Calculated properties

Calculations on Ta at the Nb position (site 1 of 2) in Nb2WMoS8 [P3m1] (dopant: Ta, 25%) with LDA (remark: doubtful) yield a DOS within ~0.4 eV of EF of 0.344 states/eV per atom. In experiments on AlAs (F-43m), the ionisation energy is 6 eV. Calculations on the zincblende aluminum arsenide (1 1 0) surface (10.1 Å thick layer) with HSE06@PBE yield an ionization potential (IP) of 5.73 eV. With PET-OMAD-S (machine-learned potential), we obtain for the (010) surface of TiMo2 [Fmmm] (11.4 Å film) a γ_surf of 2.54 J/m². With LAK, we obtain for a neutral vacant N site in CuAu-ordered Ga0.5Al0.5N [P-4m2] (32-atom supercell) a net spin magnetisation per cell of 1 μ_B and a maximum local spin moment of 0.167 μ_B. Calculations on the ordered Ga0.8Al0.2P (1 0 0) surface [I-4] (13.1 Å thick layer) with PBE yield an ionization potential (IP) of 4.68 eV. Calculations on ordered TiSi0.5Ge0.5 [Pmmm] (biaxially strained by -1.2% in the ordered crystal's own (100) plane) with PBE yield a cell length a of 3.709 angstrom, a lattice constant b of 3.745 angstrom and a cell parameter along the c axis of 4.393 angstrom. With LDA, we obtain for Al2PbGeI2 [P3m1] a DOS within ~0.2 eV of EF of 0.284 states/eV per atom. Calculations on Pt6GeGaSi [P-6] with SCAN (remark: doubtful: it includes the strain energy of another functional's geometry) yield a ΔHf of -0.55 eV/atom. When La2O3 (P-3m1) is measured, the electron affinity is 1.9 eV. With PBE, we obtain for the hexagonal lanthanum(III) oxide (0001) surface (18.5 Å thick layer) a conduction band minimum below the vacuum level of 1.54 eV. Calculations on a (100) film of TaWGe2Si2 (about 8 Å thick (on the ordered crystal's own axes), with Zr for the outermost Ge) with PBE yield an E_vac − EF of 3.12 eV. With PBE, we obtain for the HfGa (11-20) surface [P-6m2] (6.2 Å thick layer) an average nearest-neighbor distance of 2.813 angstrom, a vertical distance between the film's topmost and bottommost nuclei of 4.431 angstrom and a closest atom–atom distance of 2.781 angstrom. Measurements on LiAg2Sn (Fm-3m) find a volume of 17.90 Å³/atom (293 K, diffraction). With PET-OMAD-S (machine-learned potential), we obtain for Heusler LiAg2Sn [Fm-3m] a volume of 17.5 Å³ per atom. With PBEsol, we obtain for a neutral F interstitial in rutile TiO2 [P42/mnm] (24-atom cell) a largest host-atom relaxation distance of 1.689 angstrom. With PBE, we obtain for WC-type NbN [P-6m2] a DOS within ~0.2 eV of EF of 0.122 states/eV per atom. With rSCAN, we obtain for the CsGeBr2Cl (0 1 0) surface [Cm] (4.0 Å thick layer) a computed electronic band gap of 3.84 eV. Calculations on a neutral vacant C site in 2H-silicon carbide [P6_3mc] (48-atom supercell) with PBEsol yield an average outward relaxation of the first-neighbor shell around the defect of -0.043 angstrom and a largest host-atom relaxation distance of 0.101 angstrom.